Simulation summary

- ZnTe [F-43m]: PBEsol on HSE06 bands + SOC isotropic average of the electron mobility at T = 300 K 1232 cm²/(V s), electron mobility parallel to the applied stress at 300 K 1232 cm²/(V s), mean electron mobility transverse to the applied stress at 300 K 1232 cm²/(V s), directionally averaged hole mobility at 300 K 144.1 cm²/(V s), hole mobility along the stress direction at 300 K 144.1 cm²/(V s), μ$_{p}$ (⊥ stress, avg., 300 K) 144.1 cm²/(V s) [experiment: electron mobility = 340 cm²/(V s) (298 K), hole mobility = 100 cm²/(V s) (zinc blende, approximate)]